Calculated properties

* AlMoNb(11$\bar{2}$0) surface [P3m1], 11.3 Å film: PBEsol DOS near E$_{F}$ (about ±0.2 eV) 0.751 states/eV per atom
* Cd$_{2}$GeO$_{6}$Sn [R3]: HSE06 calculated widest gap in the density of states around E$_{F}$ 2.636 eV, calculated energy gap between occupied and unoccupied states 2.636 eV
* CdMg$_{2}$O$_{4}$Zn(11$\bar{2}$0) surface [P3m1], 8.4 Å film: MACE-MPA-0+D3(BJ) (machine-learned potential) surface energy per unit area 1.3 J/m2
* germanium(II) selenide (GeSe), Te replacing Se in a sheet, 1 in 18: LDA electron affinity 3.7 eV
* HgK$_{4}$P$_{2}$ [R$\bar{3}$m]: HSE06@PBE calculated VBM–CBM gap 1.7 eV
* monoclinic strontium zinc tungstate(0 1 0) surface, 11.2 Å film: r2SCAN calculated VBM–CBM gap 2.5 eV
* CoNiV$_{6}$ [Pm$\bar{3}$]: revPBE DOS near E$_{F}$ (about ±0.4 eV) 1.147 states/eV per atom
* In$_{2}$PSb(11$\bar{2}$0) surface [R3m], 8.8 Å film: PW91 electron affinity 3.9 eV
* Sc2InN3 [P-3m1], (10-10) surface, 11.2 Å film: MACE-MPA-0 (machine-learned potential) surface energy per unit area 2.3 J/m2
* zirconium disulphide (ZrS$_{2}$), sheet: PBE m$_{e}$* 0.50 mₑ
* HfMo$_{3}$N$_{6}$Nb$_{2}$ [P$\bar{6}$m2], C replacing N (site 1 of 3), 4.17% C: PBEsol DOS near E$_{F}$ (about ±0.4 eV) 0.409 states/eV per atom
* Si4Ge3C [P-43m]: RPBE (remark: doubtful: it includes the strain energy of another functional's geometry) ΔH$_{f}$ 0.2 eV atom⁻¹
* As$_{3}$PTe$_{4}$Th$_{4}$ [I$\bar{4}$2m]: r2SCAN θ$_{D}$ from elastic constants 231.2 K
* zirconium nitride bromide (ZrNBr) [Pmmn], neutral Br monovacancy, 24-atom cell: r2SCAN+D3(BJ) (remark: doubtful: the moment doesn't fit the electron count, so bands are partly filled on this k-mesh) total spin moment m$_{s}$ of the cell 0.778 μB, max. atomic spin moment m$_{s}$ 0.112 μB
* In4S5Se [C2], (100) surface, 9.7 Å film: PBE average nearest-neighbor distance ⟨d$_{NN}$⟩ 2.562 Å, slab thickness between the outermost nuclei 7.886 Å, minimum nearest-neighbour distance 2.505 Å
* AlCu$_{6}$Ir [P4/mmm], Au replacing Ir, 1 in 4: LDA (remark: doubtful: it includes the strain energy of another functional's geometry) energy of substitution -0.2 eV
* scheelite-type yttrium vanadate: r2SCAN mean atomic volume 12 A^3/atom; vs observed: YVO4 (I41/amd): volume = 13.28 Å³/atom (diffraction)
* In5P4As [I-4m2], (100) surface, 6.4 Å film: PBE electron affinity 4.5 eV
* GaIn$_{3}$N$_{4}$(11$\bar{2}$0) surface [R3m], 6.9 Å film: PET-OMAD-S (machine-learned potential) surface energy per unit area 1.4 J/m2
* Bi$_{2}$SSb$_{2}$SeTe$_{4}$, Pb replacing Sb (site 2 of 2) in a sheet, 1 in 4: PBEsol+D3 (remark: doubtful) total spin moment m$_{s}$ of the cell 0.091 μB, max. atomic spin moment m$_{s}$ 0.011 μB
* Sb$_{4}$SeTe$_{5}$ [C2/m], Si replacing Sb (next to 2 Se and 4 Te), 25% Si: rev-vdW-DF2 (remark: doubtful) cell length a 20.43 Å
* AuI$_{4}$Tl [P2$_{1}$/c], sheet, 1 layer: PBEsol electron affinity 5.3 eV
* t-zirconium(IV) oxide(1 0 0) surface, 5.4 Å film: PBEsol electron affinity 2.2 eV; vs observed: ZrO2 (phase not stated): electron affinity = 2.5 eV
* zinc silicon nitride (ZnSiN$_{2}$) [R3m], (11$\bar{2}$0) face, 6.1 Å film: PBEsol+D3(BJ) E$_{vac}$ − E$_{VBM}$ 5.7 eV
* PbS$_{2}$Sn(0 1 0) surface [Amm2], 6.1 Å film: PBEsol electron affinity 4.1 eV
* Cd$_{4}$Li$_{8}$Pd$_{3}$Sn [Pm$\bar{3}$m]: LDA calculated VBM–CBM gap 0.0 eV
* AlGaN$_{2}$(11$\bar{2}$0) surface [R$\bar{3}$m], 4.4 Å film: LDA (remark: doubtful: it includes the strain energy of another functional's geometry) surface energy per unit area 3.0 J/m2
* NbS$_{8}$W$_{3}$ [P$\bar{6}$m2], Sb replacing S (site 3 of 4), 1 in 24: r2SCAN (remark: doubtful: it includes the strain energy of another functional's geometry) energy of substitution 2.9 eV
* t-tellurium, Se at a substitutional site, 1 in 27: r2SCAN+D3(BJ) (remark: doubtful: it includes the strain energy of another functional's geometry) energy of substitution 0.0 eV
* Al3PAsSb [Cm], Ge substituting for Sb, 1 in 6: PBEsol (remark: doubtful) energy of substitution 0.6 eV
* AgNi$_{3}$Zn$_{4}$(0 1 0) surface [Cmmm], 18.0 Å film: PBE (remark: doubtful: it includes the strain energy of another functional's geometry) surface energy per unit area 1.6 J/m2
* tantalum monophosphide (TaP) [P$\bar{6}$m2], (11$\bar{2}$0) face, 8.2 Å film: WC (remark: doubtful: it includes the strain energy of another functional's geometry) surface energy per unit area 2.9 J/m2